DFT results

In the lab, Cr2B (I4/mcm) shows a volume of 9.67 Å³/atom (diffraction). At the PET-OMat-S (machine-learned potential) level, tetragonal Cr2B (I4/mcm) shows an atomic volume of 9.4 Å3/atom.

At the SevenNet-l3i5+D3(BJ) (machine-learned potential) level, tetragonal ordered Mg0.5Zn0.5O (P-4m2) shows an atomic volume of 12.0 Å3/atom.

At the r²SCAN level, M'-LuTaO4 (P2/c) shows a B0 of 149 GPa.

At the HISS level, a rhombohedral Zr3NbN4(11-20) slab (R-3m) (6.4 Å film) shows a DOS within ~0.2 eV of EF of 0.361 states/eV per atom.

According to GGA-PBEsol, a (110) thin film of La8Zn (about 8 Å thick ({100} on the underlying cubic axes), with Sm for the outermost La) has a vacuum work function of 2.83 eV.

According to r²SCAN, silicon-site antimony (site 3 of 4) in monoclinic SnSi2N4 (Pm) (1 in 8) has a substitution energy of 6.25 eV.

According to PBEsol+D3(BJ), neutral antisite arsenic on the aluminum sublattice in trigonal ordered Ga0.5Al0.5P0.5As0.5 (P3m1) (36-atom cell, from the pure elements) (remark: doubtful: it includes the strain energy of another functional's geometry) has a defect formation energy of 2.32 eV.

At the GGA-PBEsol level, a neutral Ba vacancy in BaCdS2 (Pnma) (32-atom cell) (remark: doubtful: the moment doesn't fit the electron count, so bands are partly filled on this k-mesh) shows a calculated widest DOS gap near the Fermi level EF of 1.655 eV and a calculated occupied-unoccupied gap of 0.000 eV.

At the GGA-PBEsol level, tetragonal Ba2SrZn (P4/mmm) shows a DOS within ~0.4 eV of EF of 1.120 states/eV per atom.

According to DFT-LDA, tetragonal ordered CaCd0.5Hg0.5Ge (P-4m2) has a calculated Eg of 0.00 eV.

According to r2SCAN+SOC, orthorhombic Cu2Au2In5Sn3 (Fmm2) has a DOS within ~0.4 eV of EF of 0.313 states/eV per atom.

As measured, undoped LiCoPO4 (Pnma) has an optical gap of 4.6 eV (powder, main absorption edge in diffuse reflectance). According to r2SCAN50, a neutral P-on-Li antisite in LiCoPO4 (C2/c) (42-atom cell) has a calculated widest DOS gap near the Fermi level EF of 5.677 eV, a calculated occupied-unoccupied gap of 5.677 eV, a total magnetic moment per cell of 18 μB and a largest local magnetic moment (spin contribution) of 2.784 μB.

According to HSE, a rhombohedral Au2Ni3Sn2(0001) slab (R-3m) (13.5 Å film) (remark: doubtful) has a vacuum work function of 4.68 eV.

At the DD-RSH-CAM level, indium-site cadmium (site 2 of 6) in trigonal In6Se5S (P3m1) (1 in 18) (remark: doubtful) shows a total magnetic moment per cell of 1 μB.

According to r2SCAN+D3(BJ)-ATM, a neutral In vacancy (site 5 of 7) in In7AlAs8 (R3m) (48-atom cell, from the pure elements) (remark: doubtful: it includes the strain energy of another functional's geometry) has a defect formation energy of 3.95 eV.

According to MACE-MPA-0 (machine-learned potential), rhombohedral CdInPSe (R3m) has a Voigt–Reuss–Hill shear modulus of 18.50 GPa, an isotropic Young's modulus in the Voigt–Reuss–Hill (VRH) scheme of 49.65 GPa, a C11 of 82.80 GPa, a C12 of 36.38 GPa, a C13 of 34.90 GPa and a C33 of 92.87 GPa.

According to GGA-PBEsol, a neutral selenium vacancy (site 1 of 2) in hexagonal ScSe (P6_3/mmc) (32-atom cell, Sc-rich) has a defect formation energy of 0.62 eV.

According to BEEF-vdW, a cubic CrIrAl2(110) slab (Fm-3m) (8.5 Å film) has a vacuum work function of 4.94 eV.

At the r²SCAN level, magnesium-site rhodium in chalcopyrite MgGeP2 (1 in 8) shows a lattice constant a of 5.741 Å, a unit cell dimension c of 10.47 Å, an average distance from the impurity site to the 4 nearest atoms of 2.305 Å and a relative change in volume per atom of -1.926 %.

At the GGA-PBEsol level, yttrium-site gadolinium (site 2 of 3) in monoclinic Y2O3 (C2/m) (1 in 18) shows a lattice constant a of 13.84 Å, a lattice parameter b of 3.475 Å, a unit cell dimension c of 8.567 Å, an average distance from the impurity site to the 7 nearest atoms of 2.368 Å and a relative change in volume per atom of 0.290 %.

According to r²SCAN, the (010) surface of NbPtGe (P21/m) (7.8 Å film) has a vacuum work function of 4.56 eV.

At the GGA-PBEsol level, the (010) surface of CuGa2AsSe2 (Cmc21) (3.4 Å film) shows an IP of 5.10 eV.

According to GGA-PBEsol, bromine-site selenium (next to 2 Lu) in a sheet of LuScS2Br2 (1 in 12) has an IP of 6.47 eV.

According to MS0, boron-site carbon in tetragonal VW2B2 (P4/mbm) (1 in 12) has a DOS within ~0.4 eV of EF of 0.422 states/eV per atom.

According to PET-MAD-S 1.6 (machine-learned potential), the (11-20) surface of alpha-CTa2 (P-3m1) (7.7 Å film) has an E_surf of 3.81 J/m2.

At the r²SCAN level, a neutral silicon vacancy (site 1 of 2) in tetragonal Y8Si5As (I-4) (28-atom cell) shows a DOS within ~0.4 eV of EF of 0.696 states/eV per atom.

At the MS-B86bl level, the (100) surface of Sc3AuO6 (P-1) (6.4 Å film) shows an IP of 5.74 eV.

At the DD-RSH-CAM level, a neutral selenium vacancy in orthorhombic BaYAgS2Se (Cmcm) (36-atom cell) shows a calculated widest DOS gap near the Fermi level EF of 2.114 eV and a calculated occupied-unoccupied gap of 2.114 eV.

According to SevenNet-0 (machine-learned potential), the (110) surface of CaZn (Pm-3m) (5.1 Å film) has an E_surf of 0.44 J/m2.

According to rev-vdW-DF2, Y4O2IBr3 (Cm) has a heat of formation of -2.42 eV atom⁻¹.

According to GGA-PBEsol, gallium-site arsenic in Ta2GaC MAX phase (1 in 8) has a DOS within ~0.4 eV of EF of 0.382 states/eV per atom.

According to SCAN+rVV10, monoclinic Ag3Zn3Al2 (C2/m) (remark: doubtful: it includes the strain energy of another functional's geometry) has a heat of formation of -0.03 eV atom⁻¹.